{"compound": "monoclinic Sr₂CaWO₆", "method": "HSE06, on the structure from r2SCAN, of the electrons alone, at long wavelengths", "Δn (HSE06)": 0.016, "HSE06 refractive index": 1.945}
{"compound": "Ba1 Pd2 S3", "space_group": "P2₁/m", "method": "HSE06, on the structure from r2SCAN+rVV10, of the electrons alone, at long wavelengths", "Δn (HSE06)": 0.638, "HSE06 refractive index": 2.752}
{"compound": "chalcopyrite CdSnP₂", "method": "HSE06, on the structure from r2SCAN, of the electrons alone, at long wavelengths", "Δn (HSE06)": 0.039, "HSE06 refractive index": 3.120, "experimental value": "refractive index = 3.1 (chalcopyrite, at 1600 nm)"}
{"compound": "Ba1 Ca1 Ga4 O8", "space_group": "Imm2", "method": "HSE06, on the structure from r2SCAN, of the electrons alone, at long wavelengths", "Δn (HSE06)": 0.041, "HSE06 refractive index": 1.782}
{"compound": "Ag2 Al2 S3 Se1", "space_group": "C2", "method": "HSE06, on the structure from r2SCAN, of the electrons alone, at long wavelengths", "Δn (HSE06)": 0.076, "HSE06 refractive index": 2.285}
{"compound": "Ru1 Si2", "space_group": "Cmce", "method": "HSE06, on the structure from r2SCAN, of the electrons alone, at long wavelengths", "Δn (HSE06)": 0.138, "HSE06 refractive index": 4.040}
{"compound": "chalcopyrite AgAlTe₂", "method": "HSE06, on the structure from r2SCAN+rVV10, of the electrons alone, at long wavelengths", "Δn (HSE06)": 0.028, "HSE06 refractive index": 2.682}
{"compound": "S6 Sb3 Y1", "space_group": "P2₁/m", "method": "HSE06, on the structure from r2SCAN+rVV10, of the electrons alone, at long wavelengths", "Δn (HSE06)": 0.567, "HSE06 refractive index": 3.254}
{"compound": "Ba4 Hf5 O15 Sr1", "space_group": "R3̄m", "method": "HSE06, on the structure from r2SCAN, of the electrons alone, at long wavelengths", "Δn (HSE06)": 0.005, "HSE06 refractive index": 2.015}
{"compound": "Si1 Te1", "space_group": "Pnma", "method": "HSE06, on the structure from r2SCAN+D4, of the electrons alone, at long wavelengths", "Δn (HSE06)": 0.684, "HSE06 refractive index": 4.168}
{"compound": "Na4 O5 W1", "space_group": "P1̄", "method": "HSE06, on the structure from r2SCAN, of the electrons alone, at long wavelengths", "Δn (HSE06)": 0.080, "HSE06 refractive index": 1.749}
{"compound": "Be1 O2 Zn1", "space_group": "I4̄2d", "method": "HSE06, on the structure from r2SCAN, of the electrons alone, at long wavelengths", "Δn (HSE06)": 0.019, "HSE06 refractive index": 1.847}
{"compound": "H2 Hf1 Te1", "space_group": "R3m", "method": "HSE06, on the structure from r2SCAN+rVV10, of the electrons alone, at long wavelengths", "Δn (HSE06)": 0.719, "HSE06 refractive index": 3.919}
{"compound": "Ag1 Pb1 S3 Sb1", "space_group": "P2₁/c", "method": "HSE06, on the structure from r2SCAN+rVV10, of the electrons alone, at long wavelengths", "Δn (HSE06)": 0.172, "HSE06 refractive index": 3.029}
{"compound": "KSc5Se8", "space_group": "C2/m", "method": "HSE06, on the structure from r2SCAN+rVV10, of the electrons alone, at long wavelengths", "Δn (HSE06)": 0.248, "HSE06 refractive index": 2.557}
{"compound": "tetragonal Sr₂MgWO₆", "method": "HSE06, on the structure from r2SCAN, of the electrons alone, at long wavelengths", "Δn (HSE06)": 0.009, "HSE06 refractive index": 1.967}
{"compound": "Hf5 Na4 O12", "space_group": "P3̄m1", "method": "HSE06, on the structure from r2SCAN, of the electrons alone, at long wavelengths", "Δn (HSE06)": 0.016, "HSE06 refractive index": 1.825}
{"compound": "Al2 Mg1 N4 Si1", "space_group": "I4̄2m", "method": "HSE06, on the structure from r2SCAN, of the electrons alone, at long wavelengths", "Δn (HSE06)": 0.033, "HSE06 refractive index": 2.036}
{"compound": "monoclinic HfO₂", "space_group": "P2₁/c", "method": "HSE06, on the structure from r2SCAN, of the electrons alone, at long wavelengths", "Δn (HSE06)": 0.075, "HSE06 refractive index": 2.067, "experimental value": "HfO2 (monoclinic, P21/c): refractive index = 2.01 (film, at 550 nm, spectroscopic ellipsometry)"}
{"compound": "CuInP2Se6", "space_group": "R-3", "method": "HSE06, on the structure from r2SCAN+rVV10, of the electrons alone, at long wavelengths", "Δn (HSE06)": 0.648, "HSE06 refractive index": 2.742}
{"compound": "HfSnO4", "space_group": "Cmmm", "method": "HSE06, on the structure from r2SCAN, of the electrons alone, at long wavelengths", "Δn (HSE06)": 0.120, "HSE06 refractive index": 1.991}
{"compound": "Sr2InF7", "space_group": "P21/c", "method": "HSE06, on the structure from r2SCAN, of the electrons alone, at long wavelengths", "Δn (HSE06)": 0.008, "HSE06 refractive index": 1.504}
{"compound": "TlI-type SnS", "method": "HSE06, on the structure from r2SCAN+rVV10, of the electrons alone, at long wavelengths", "Δn (HSE06)": 0.901, "HSE06 refractive index": 3.922, "experimental value": "SnS (orthorhombic): refractive index = 3.6 (single crystal, infrared, extrapolated to zero wavelength, excluding lattice and free-carrier parts, infrared reflection)"}
{"compound": "Ge2 S2 Te1", "space_group": "Cc", "method": "HSE06, on the structure from r2SCAN+rVV10, of the electrons alone, at long wavelengths", "Δn (HSE06)": 0.510, "HSE06 refractive index": 2.450}